Calculated properties

* γ-magnesium silver antimonide, (1 1 0)-oriented surface, 4.6 Å thick: PBE+D3(BJ) electronic density of states near the Fermi level (within about 0.2 eV) 0.111 states/eV per atom
* Zn5S2Se2Te (I-4m2), (100) surface, 6.1 Å film: GGA-PBE IP 5.20 eV
* Co3Ti3Ge2Si (No. 143), neutral point defect v(Co), 27 atoms/cell: GGA-PBEsol mean outward NN displacement Δr around the defect -0.061 Å, maximum atomic displacement in the host lattice 0.208 Å
* YLaGeO5 (No. 7), neutral point defect H(i), 32-atom cell, chemical potentials of the pure elements: GGA-PBE formation energy E_f 2.03 eV
* Sn3SiO8 (R-3): GGA-PBEsol average volume per atom 10.3 Å³ per atom
* TaCu (R-3m), (10-10) surface, 6.4 Å film: SevenNet-0 (machine-learned potential) E_surf 1.42 J/m^2
* GeCrTe3, V substituting for Cr in a sheet, 1 in 6: GGA-PBEsol total spin moment ms of the cell 17 Bohr magnetons, maximum atom-resolved spin moment 3.364 Bohr magnetons
* SnZnLi3 (No. 160): GGA-PBEsol average volume per atom 16.2 Å³ per atom
* Cs5ClBr4 (I4/m), (100) surface, 16.9 Å film: GGA-PBE (remark: doubtful: it includes the strain energy of another functional's geometry) E_surf 0.14 J/m^2
* AgTeSe2 (No. 139): r²SCAN electronic density of states near the Fermi level (within about 0.4 eV) 0.435 states/eV per atom
* ordered ThSe1.5S1.5 (No. 6): rVV10 E_f -1.50 eV per atom
* rock-salt SrO (Fm-3m): GGA-PBE average volume per atom 17.5 Å³ per atom [measured: volume 17.18 Å³/atom (diffraction)]
* YB6 (Pm-3m), La substituting for Y, 1 in 8: r²SCAN lattice parameter a 4.098 Å, mean dopant-site bond length (CN = 24) 3.019 Å, relative change in volume per atom 0.593 %
* A-type gadolinium oxide, (0001)-oriented surface, 11.5 Å thick: DFT-LDA magnetization M 2.80 μB/atom
* boron subphosphide (No. 166), (0001)-oriented surface, 7.9 Å thick: r²SCAN+D3(BJ) IP 5.73 eV
* Fe8S4TeSe3, two-dimensional crystal: WC (remark: doubtful: the cell and its end members may not have kept one structure) E_mix (reference: Fe2SSe and Fe2STe sheets of the same type) -0.464 meV per atom
* K3CsI2Br2 (No. 139): PET-OMat-S+D3(BJ) (machine-learned potential) elastic stiffness constant C44 3.10 GPa, highest phonon frequency at q = 0 for the cell used in the calculation 126.0 cm⁻¹, Voigt-Reuss-Hill Poisson ratio ν_VRH 0.302, longitudinal wave speed cL in a polycrystal 2.590 km/s, polycrystalline transverse sound velocity 1.378 km/s, Debye temperature from elastic constants 130.1 K
* Sn3Ge2 (P4/mbm), (100) surface, 8.0 Å film: r²SCAN E_surf 0.33 J/m^2
* Ge2N2O (No. 36), neutral point defect O(i), 30-atom cell, chemical potentials of the pure elements: GGA-PBE (remark: doubtful: it includes the strain energy of another functional's geometry) formation energy E_f 1.14 eV
* ordered ReSi0.5Ge0.5 (No. 4): PET-OMat-S (machine-learned potential) Voigt–Reuss–Hill shear modulus 88.24 GPa, Young's modulus (Voigt–Reuss–Hill average) 232.8 GPa, Voigt-Reuss-Hill Poisson ratio ν_VRH 0.320, longitudinal wave speed cL in a polycrystal 4.956 km/s, polycrystalline transverse sound velocity 2.553 km/s, Debye temperature from elastic constants 348.9 K
* TiS2 (P63/mmc), sheet, 2 layers: HSE IP 7.09 eV
* α-cristobalite GeO2 (P41212): r²SCAN average volume per atom 14.7 Å³ per atom [measured: GeO2 (P42/mnm): volume 9.21 Å³/atom (diffraction)]
* Al3Rh2Co (No. 164): GGA-PBE ρ0λ averaged over transport directions 17.16 10⁻¹⁶ Ω m², ρλ perpendicular to the c-axis 17.12 10⁻¹⁶ Ω m², ρ0 × λ (∥ c) 17.23 10⁻¹⁶ Ω m², E_mix (ref. CoAl and RhAl, both Pm-3m) 20.68 meV per atom, Voigt-Reuss-Hill Poisson ratio ν_VRH 0.274, longitudinal wave speed cL in a polycrystal 6.621 km/s
* rubidium graphite (No. 191), (10-10)-oriented surface, 12.8 Å thick: DFT-LDA work function φ 3.33 eV
* magnesium silicon nitride (No. 156), (11-20)-oriented surface, 9.3 Å thick: PBEsol+D3 IP 4.77 eV
* MoTiTe4 (No. 187), point defect Sb(Mo), substitution level 1/4: rev-vdW-DF2 lattice parameter a 3.729 Å, cell length c 13.54 Å, mean dopant-site bond length (CN = 6) 2.965 Å, relative change in volume per atom 4.211 %
* ordered Ba0.75Sr0.25 (No. 225), (1 1 0)-oriented surface, 6.8 Å thick: SevenNet-l3i5 (machine-learned potential) E_surf 0.05 J/m^2
* Bi2Te2S, two-dimensional crystal: PBE0@PBE electron affinity (EA) 4.41 eV
* Cd2MgTe3 (No. 156), (11-20)-oriented surface, 7.0 Å thick: GGA-PBE mean nearest-neighbour (NN) spacing 2.789 Å, slab thickness d between the centres of the outermost atoms 5.045 Å, min. internuclear distance 2.753 Å
* alpha-Pd3Nb: PET-MAD-S 1.6 (machine-learned potential) E_f -0.44 eV per atom
* Cr2WNbN2 (No. 129), (1 0 0)-oriented surface, 6.0 Å thick: SevenNet-l3i5 (machine-learned potential) E_surf 2.52 J/m^2
* SnTaS2Se2 (No. 6), two-dimensional crystal, 2L: GGA-PBE work function φ 5.47 eV